{"formula": "Sn2Sb2Se5", "sg": "P-3m1, no. 164", "case": "S_Se defect (next to 3 Sb), 20% S substitution", "xc": "r²SCAN+rVV10", "unit cell dimension a [Å]": 4.082, "unit-cell parameter c [Å]": 16.49, "mean distance between the dopant and its 3 nearest neighbours [Å]": 2.692, "atomic volume change ΔΩ/Ω_0 [%]": -2.110}
{"formula": "Y5P4Sb", "sg": "R-3m", "case": "C substituting for P (site 1 of 2), 1 in 12", "xc": "r²SCAN", "unit cell dimension a [Å]": 4.020, "unit-cell parameter c [Å]": 50.79, "mean distance between the dopant and its 6 nearest neighbours [Å]": 2.632, "atomic volume change ΔΩ/Ω_0 [%]": -1.914}
{"formula": "211 MAX phase Ta2AlC", "case": "Au_Al defect, sublattice concentration 1/8", "xc": "r²SCAN", "unit cell dimension a [Å]": 3.080, "unit-cell parameter c [Å]": 14.00, "mean distance between the dopant and its 12 nearest neighbours [Å]": 2.983, "atomic volume change ΔΩ/Ω_0 [%]": 0.701}
{"formula": "GeC", "sg": "P2/m, no. 10", "xc": "r²SCAN+D3(BJ)", "unit cell dimension a [Å]": 5.784, "b [Å]": 3.292, "unit-cell parameter c [Å]": 6.795}
{"formula": "CeCr4Mn3O12", "sg": "Im-3, no. 204", "xc": "GGA-PBEsol", "remark": "not the ground state", "unit cell dimension a [Å]": 7.330}
{"formula": "YBiCl6", "sg": "C2, no. 5", "case": "Se_Cl defect (site 2 of 3), sublattice concentration 1/24", "xc": "r²SCAN+D3(BJ)", "unit cell dimension a [Å]": 6.927, "b [Å]": 12.00, "unit-cell parameter c [Å]": 6.380, "mean distance between the dopant and its 2 nearest neighbours [Å]": 2.856, "atomic volume change ΔΩ/Ω_0 [%]": 0.063}
{"formula": "B7N5P2", "sg": "R3m, no. 160", "xc": "GGA-PBEsol", "unit cell dimension a [Å]": 2.717, "unit-cell parameter c [Å]": 48.15}
{"formula": "LaLuSc2O6", "sg": "Imm2, no. 44", "case": "Cl_O defect (site 3 of 3), sublattice concentration 1/18", "xc": "r²SCAN", "unit cell dimension a [Å]": 5.733, "b [Å]": 8.293, "unit-cell parameter c [Å]": 5.609, "mean distance between the dopant and its 3 nearest neighbours [Å]": 2.519, "atomic volume change ΔΩ/Ω_0 [%]": 4.348}
{"formula": "HfNi2B2", "sg": "I4/mmm, no. 139", "case": "Zr_Hf defect, sublattice concentration 1/5", "xc": "r²SCAN", "unit cell dimension a [Å]": 3.412, "unit-cell parameter c [Å]": 8.708, "mean distance between the dopant and its 16 nearest neighbours [Å]": 2.674, "atomic volume change ΔΩ/Ω_0 [%]": 0.384}
{"formula": "ordered InP0.625As0.375", "sg": "Cm, no. 8", "case": "Ga_In defect (site 4 of 6), 6.25% Ga substitution", "xc": "HSE", "unit cell dimension a [Å]": 11.88, "b [Å]": 8.415, "unit-cell parameter c [Å]": 10.31, "mean distance between the dopant and its 4 nearest neighbours [Å]": 2.421, "atomic volume change ΔΩ/Ω_0 [%]": -1.429}
{"formula": "CaYCuTe3", "sg": "Cmcm", "case": "Zr substituting for Y, 1 in 6", "xc": "r²SCAN", "unit cell dimension a [Å]": 4.226, "b [Å]": 14.27, "unit-cell parameter c [Å]": 11.28, "mean distance between the dopant and its 6 nearest neighbours [Å]": 2.972, "atomic volume change ΔΩ/Ω_0 [%]": -1.242}
{"formula": "MoRu3Al2", "sg": "P4/mmm, no. 123", "xc": "r²SCAN", "unit cell dimension a [Å]": 3.001, "unit-cell parameter c [Å]": 9.162}
{"formula": "Ta2MoN3", "sg": "P-6m2, no. 187", "case": "P_N defect (next to 6 Ta), sublattice concentration 1/12", "xc": "r²SCAN", "unit cell dimension a [Å]": 2.965, "unit-cell parameter c [Å]": 8.662, "mean distance between the dopant and its 6 nearest neighbours [Å]": 2.341, "atomic volume change ΔΩ/Ω_0 [%]": 4.070}
{"formula": "ordered TaW0.5Mo0.5", "sg": "P4/mmm, no. 123", "xc": "r²SCAN", "unit cell dimension a [Å]": 3.223, "unit-cell parameter c [Å]": 6.455, "D_calc [g/cc]": 15.89, "nearest-neighbor distance averaged over all atoms [Å]": 2.790, "smallest interatomic separation [Å]": 2.788}
{"formula": "CoB", "sg": "Pnma, no. 62", "xc": "r²SCAN", "unit cell dimension a [Å]": 5.114, "b [Å]": 3.045, "unit-cell parameter c [Å]": 3.881, "D_calc [g/cc]": 7.666, "nearest-neighbor distance averaged over all atoms [Å]": 1.950, "mean bond length at the Co site for 7-fold coordination [Å]": 2.094, "measured": "a = 5.25, b = 3.042, c = 3.956 Å (powder X-ray diffraction, on the paper's own axes), density 7.25 g/cm³ (single crystal, 291 K, specific gravity)"}
{"formula": "Y8Sb3Te4S", "sg": "R-3m, no. 166", "case": "Ge_Sb defect, sublattice concentration 1/6", "xc": "r²SCAN", "unit cell dimension a [Å]": 8.581, "unit-cell parameter c [Å]": 21.33, "mean distance between the dopant and its 6 nearest neighbours [Å]": 2.857, "atomic volume change ΔΩ/Ω_0 [%]": -0.805}